How well do first-principles methods describe Mn3P (I-4)?

Density: calculated: DFT (PBEsol) 7.728 g/cm³; DFT (r2SCAN) 6.2 g/cm³ | experiment: 6.698 g/cm³ (X-ray); 6.753 g/cm³ (X-ray)
Volume: calculated: DFT (PBEsol) 10.52 Å³/atom; SevenNet-l3i5 (machine-learned potential) 10.94 Å³/atom; DFT (r2SCAN) 13.11 Å³/atom; SevenNet-0 (machine-learned potential) 10.82 Å³/atom | experiment: 12.13 Å³/atom (diffraction)
Band gap: calculated: DFT (PBEsol) 0.00 eV; PBEsol+DMFT 0.00 eV; hybrid DFT (HSE06) 0.00 eV; DFT (r2SCAN) 0.00 eV | experiment: 0 eV (a metal, no gap)
Lattice constant c: calculated: DFT (PBEsol) 4.367 Å | experiment: 4.58 Å (Fe3P type, X-ray diffraction); 4.568 Å (tetragonal Ni3P-type, powder, 300 K, X-ray diffraction)
Lattice constant a: calculated: DFT (PBEsol) 8.779 Å | experiment: 9.178 Å (Fe3P type, X-ray diffraction); 9.18 Å (Fe3P type)